Simulation summary

We ran HSE06 hybrid DFT on RbSnInBr6 [P312] and found that its m_e* is 0.87 m₀.
When trigonal Al2As2BP [P3m1, trigonal] (+1% biaxial strain in the (0001) plane) is calculated with r2SCAN meta-GGA, the calculated electronic band gap is 0.6 eV.
We ran r2SCAN meta-GGA on AgCuAl [Cc] and found that its ΔH_f is -0.1 eV atom⁻¹.
When LuScAu2O6 [P2/m] (+1.5% biaxial strain in the (100) plane) is calculated with r2SCAN meta-GGA, the strain-induced change in total energy is 6.610 meV/atom and the mean in-plane stress (negative in compression) is 5.158 GPa.
When tetragonal As2K2MgZn [P-4m2, tetragonal] is calculated with DFT (PBEsol), the lowest zone-center optical phonon frequency (negative if imaginary) is 93.24 cm-1.
When Ti2CAs [R3m] is calculated with r2SCAN meta-GGA, the lattice parameter along the a axis is 3.162 Å, the c lattice constant is 18.39 Å, the density ρ is 5.715 g/cm3 and the average nearest-neighbor distance is 2.270 Å.
When trigonal Sc4SnTe7 [P-3m1, trigonal] is calculated with HSE06 hybrid DFT, the calculated electronic band gap is 0.7 eV.
We ran LDA (VWN) on orthorhombic P2VW [Imm2, orthorhombic] and found that its N(E) within ~0.2 eV of E_F is 0.520 states/eV per atom and its average Fermi velocity is 3.845 10⁵ m/s.
When monoclinic AgBaBiS3 [P21/m, monoclinic] is calculated with PBEsol+D3 (remark: doubtful: it includes the strain energy of another functional's geometry), the ΔH_f is -1.0 eV atom⁻¹.
When tetragonal Ni2PdSc3 [P4/mmm, tetragonal] is calculated with DFT (PBEsol), the bulk modulus K is 121 GPa.
We ran DFT (PBEsol) on chalcopyrite CuBSe2 [I-42d] (-1.5% uniaxial strain along [110]) and found that its lowest zone-center optical phonon frequency (negative if imaginary) is 75.31 cm-1, its relative permittivity ε_r (electronic contribution, averaged over directions) is 9.983 and its static refractive index n(0) averaged over directions is 3.160.
When SnGe4SiN8 [R3m] is calculated with PET-OMat-S (machine-learned potential), the ΔH_f is 0.0 eV atom⁻¹.
We ran DFT (PBEsol) on tetragonal Cu2In [I4/mmm, tetragonal] and found that its N(E) within ~0.2 eV of E_F is 0.231 states/eV per atom, its average Fermi velocity is 11.79 10⁵ m/s, its ħω_p (directional average) is 8.114 eV, its Drude plasma frequency for light polarized in the basal plane is 8.679 eV, its Drude plasma frequency for light polarized along c is 6.846 eV and its bulk resistivity × MFP, directional mean is 9.664 10⁻¹⁶ Ω m².
We ran DFT (PBEsol) on rhombohedral Ge7Pb3Si4 [R3m, rhombohedral] and found that its C33 is 109.4 GPa, its C44 is 26.52 GPa, its polycrystalline Poisson's ratio ν (Hill average) is 0.280, its isotropic aggregate V_P is 4.045 km s⁻¹, its transverse wave speed c_T in a polycrystalline solid is 2.235 km s⁻¹ and its elastic-constant Debye temperature T_D is 252.5 K.
We ran DFT (PBEsol) on tetragonal Cd3SeTe2 [I-4m2, tetragonal] (remark: without LO-TO splitting) and found that its highest phonon wavenumber at q = 0 (without LO–TO splitting) is 168 cm-1.
We ran DFT-LDA on monoclinic AsBiSb2Sn2Zn2 [C2, monoclinic] and found that its ΔH_f is 0.0 eV atom⁻¹.
We ran HSE06 hybrid DFT on tetragonal AgCsH2I4 [I422, tetragonal] (on the lattice of CsKH2I4) and found that its calculated electronic band gap is 1.8 eV.
Experimentally, unstrained Ni0.5Pt0.5 (alloy, Fm-3m) has an ordered moment of 0.28 μB (for Ni, magnetic diffuse neutron scattering). When tetragonal NiPt [P4/mmm, tetragonal] (on the lattice of RuPt) is calculated with r²SCAN+SOC, the N(E) within ~0.2 eV of E_F is 1.219 states/eV per atom, the highest spin magnetic moment among all atomic sites is 0.979 μ_B and the maximum on-site orbital magnetic moment (absolute value) is 0.078 μ_B.
When monoclinic GaInSSe [Cm, monoclinic] is calculated with HSE06+D3(BJ), the calculated minimum vertical band gap is 2.388 eV.
We ran HSE03 on tetragonal dinickel boride [I4/mcm, tetragonal] (-1% biaxial strain in the (001) plane) and found that its N(E) within ~0.2 eV of E_F is 0.393 states/eV per atom, its strain-induced change in total energy is 2.558 meV/atom and its mean in-plane stress (negative in compression) is -5.169 GPa.
We ran DFT (PBEsol) on monoclinic CsHSn [P21/m, monoclinic] and found that its bulk modulus K is 12 GPa.
We ran r2SCAN meta-GGA on Ni2AuAg [Fm-3m] (remark: without LO-TO splitting) and found that its highest phonon wavenumber at q = 0 (without LO–TO splitting) is 211 cm-1.
We ran SevenNet-l3i5 (machine-learned potential) on rhombohedral AgNiTe2 [R-3m, rhombohedral] (remark: without LO-TO splitting) and found that its highest phonon wavenumber at q = 0 (without LO–TO splitting) is 144 cm-1.
When rhombohedral sodium bismuth disulfide [R-3m, rhombohedral] is calculated with DFT (PBEsol), the lattice parameter along the a axis is 4.014 Å, the c lattice constant is 20.17 Å, the density ρ is 5.240 g/cm3, the average nearest-neighbor distance is 2.841 Å and the mean interatomic distance between bismuth and its 6 nearest neighbouring atoms is 2.819 Å.